rhombohedral RbYS2 (space group R-3m, No. 166) was studied in PET-MAD-S 1.6 (machine-learned potential), where its bulk modulus equals 43 GPa.

tetragonal IrO2 (space group P42/mnm, No. 136) (-2.4% uniaxial strain along [100], other dimensions held) was studied in DFT (PBE), where its mean distance to the nearest neighbour equals 1.962 Å, its shortest distance from O to its first shell of neighbours equals 1.962 Å and its longest distance from O to its first shell of neighbours equals 2.002 Å.

orthorhombic NiAl3 (space group Cmmm, No. 65) was studied in r2SCAN meta-GGA, where its volume equals 13.8 Å³ per atom.

WAsI (space group P-6m2) was studied in SevenNet-l3i5 (machine-learned potential) (remark: doubtful: it includes the strain energy of another functional's geometry), where its formation energy equals 0.24 eV per atom.

monoclinic W3S5Se (space group Cm, No. 8) was studied in r²SCAN+D3(BJ)-ATM (remark: doubtful), where its static dielectric constant equals 10.8.

Ba3HfZrO7 (space group I4mm) was studied in MACE-MPA-0 (machine-learned potential), where its shear modulus (Hill average) equals 65.21 GPa, its Young's modulus (Hill average) equals 166.2 GPa, its elastic constant C11 equals 232.2 GPa, its elastic constant C12 equals 64.99 GPa, its elastic constant C13 equals 72.96 GPa and its elastic constant C33 equals 218.6 GPa.

rhombohedral ordered Mg0.2Zn0.8Se (space group R3m, No. 160) was studied in PET-OMat-S (machine-learned potential), where its elastic constant C44 equals 20.39 GPa, its Poisson's ratio (Hill average) equals 0.301, its longitudinal speed of sound in a polycrystal equals 4.283 km/s, its transverse speed of sound in a polycrystal equals 2.284 km/s and its elastic Debye temperature equals 262.3 K.

trigonal Pb4SiC3 (space group P3m1, No. 156) (at 4 GPa) was studied in rev-vdW-DF2, where its density of states within about 0.2 eV of the Fermi level equals 0.306 states/eV per atom.

monoclinic IrNi7Ge2Si6 (space group Pm, No. 6) (+3% biaxial strain in the (001) plane, other dimensions held) was studied in r²SCAN+rVV10, where its density of states within about 0.4 eV of the Fermi level equals 0.297 states/eV per atom.

tetragonal Sr2Eu2Pd7Sn9 (space group P-4m2, No. 115) was studied in PBE+U, where its net magnetic moment equals 0.71 μB per atom.

orthorhombic FeCoMnNi (space group Pmmm, No. 47) was studied in LDA (VWN), where its density of states within about 0.2 eV of the Fermi level equals 2.135 states/eV per atom and its largest spin moment on one atom equals 0.000 μB.

Within rev-vdW-DF2, cubic Cs2PdAgF6 (space group Fm-3m, No. 225) (remark: doubtful: it includes the strain energy of another functional's geometry) is found to have a formation energy of -2.03 eV per atom.

A sheet of SnSe (+2% biaxial strain in its plane) was studied in DFT (PBEsol), where its mean electron effective mass equals 0.18 electron masses.

monoclinic Pb2CdV2O8 (space group P21/m, No. 11) was studied in PBE+U, where its largest spin moment on one atom equals 0.000 μB.

cubic Ni2MnIn (space group Pm-3m, No. 221) was studied in DFT (PBE), where its formation energy equals -0.08 eV per atom. Experiment gives Ni2MnIn (Fm-3m) a formation enthalpy of -98 kJ/mol (give or take 0.021, by direct reaction calorimetry).

orthorhombic Zr2CSi (space group Pmmn, No. 59) (at 1.5 GPa) was studied in PET-OMat-S (machine-learned potential), where its volume equals 16.1 Å³ per atom.

zinc-blende InN was studied in PET-OMAD-S (machine-learned potential), where its formation energy equals -0.01 eV per atom. Measurements on InN (P63mc) find a formation enthalpy of -4.2 kcal/mol (298 K).

A sheet of SnMgO2 was studied in DFT (PBEsol), where its ionization potential equals 5.10 eV.

Within PBE+U, monoclinic CsAgCoF4 (space group P21/c, No. 14) is found to have a volume of 22.3 Å³ per atom.

monoclinic Ag5CuSn2 (space group Pm, No. 6) (+1% uniaxial strain along [001]) was studied in RPBE, where its density of states within about 0.2 eV of the Fermi level equals 0.252 states/eV per atom.

trigonal W2Mo (space group P-3m1, No. 164) (+1.5% biaxial strain in the (0001) plane, other dimensions held) was studied in DFT (PBEsol), where its density of states within about 0.2 eV of the Fermi level equals 0.507 states/eV per atom, its mean Fermi velocity equals 7.643 10⁵ m/s, its energy relative to the unstrained cell equals 15.17 meV/atom and its mean in-plane stress, positive in tension equals 10.01 GPa.

cubic NaHg2 (space group Fd-3m, No. 227) (at 2.5 GPa) was studied in DFT (PBEsol), where its lattice constant a equals 8.271 Å, its density equals 9.958 g/cm³, its mean distance to the nearest neighbour equals 3.093 Å and its mean distance from the Hg site to its 6 nearest neighbours equals 2.924 Å. As measured, NaHg2 (modified AlB2 type, P6/mmm) at ambient pressure has a density of 9.96 g/cm³ (X-ray density from lattice parameters).

Within PBE+D3(BJ)-ATM, TiN (-1% uniaxial strain along [001]) is found to have a lowest optical phonon at the zone centre (negative if imaginary) of 527.1 cm⁻¹.

triclinic CdVAsO6 (space group P-1, No. 2) was studied in DFT-LDA (remark: doubtful), where its hole mass (harmonic mean over directions) equals 1.282 m_e.